{"compound": "Zn(VₓAl₁₋ₓ)₂O₄ (x = 0.625)", "space_group": "I4₁/a, No. 88", "system": "random solid solution", "method": "r²SCAN+U", "atomic volume [A^3/atom]": 10}
{"compound": "B-vanadia", "method": "r²SCAN", "atomic volume [A^3/atom]": 10, "measured": "V2O5 (Pmmn): volume = 12.91 Å³/atom (diffraction)"}
{"compound": "monoclinic silver monoxide", "method": "r²SCAN", "atomic volume [A^3/atom]": 14, "measured": "volume = 13.33 Å³/atom (diffraction)"}
{"compound": "TiₓCe₁₋ₓO₂ (x = 0.975)", "space_group": "Pbca, No. 61", "system": "random solid solution", "method": "r²SCAN", "atomic volume [A^3/atom]": 11}
{"compound": "BaIrGa", "space_group": "P4/nmm", "method": "r²SCAN+rVV10", "atomic volume [A^3/atom]": 26}
{"compound": "Mo0.762V0.238Si2", "space_group": "P6222", "system": "random alloy", "method": "r²SCAN", "atomic volume [A^3/atom]": 13}
{"compound": "LiCrBr₄", "space_group": "P2/m, No. 10", "method": "r²SCAN+U+rVV10", "atomic volume [A^3/atom]": 24}
{"compound": "Zr₃.₇₅La₁.₂₅Si₄", "space_group": "P4₁2₁2, No. 92", "system": "random solid solution", "method": "r²SCAN", "atomic volume [A^3/atom]": 21}
{"compound": "Cu₁₋ₓPtₓ (x = 0.254)", "space_group": "Fm3̄m, No. 225", "system": "random solid solution", "method": "r²SCAN", "atomic volume [A^3/atom]": 13}
{"compound": "brannerite-type MnV2O6", "space_group": "C2/m", "method": "r²SCAN+U", "atomic volume [A^3/atom]": 11, "measured": "volume = 11.39 Å³/atom (diffraction)"}
{"compound": "Ag0.5Cu1.5ZnSiS4", "space_group": "Pc", "system": "random alloy", "method": "r²SCAN", "atomic volume [A^3/atom]": 19}
{"compound": "Hg0.364Mg0.636S", "space_group": "F-43m", "system": "random alloy", "method": "r²SCAN+rVV10", "atomic volume [A^3/atom]": 24}